1. LaCuOS (space group P4/nmm): r2SCAN0 average volume per atom 16.9 Å³/atom; vs lab value: volume 17.00 Å³/atom (diffraction)
2. Pb₂O₃ (space group P2₁/c), on the r2SCAN structure: GLLB-SC calculated min. direct gap 2.12 eV
3. D022 VPt₃: r2SCANh unit cell dimension a 3.846 angstrom, cell length c 7.940 angstrom; vs lab value: a = 3.846, c = 7.796 Å
4. zinc-blende AlP: HSEsol (remark: without LO-TO splitting) highest-frequency Γ mode without LO–TO splitting 448 cm^-1; vs lab value: zone-centre TO phonon 439.4 cm⁻¹ (zincblende, single crystal)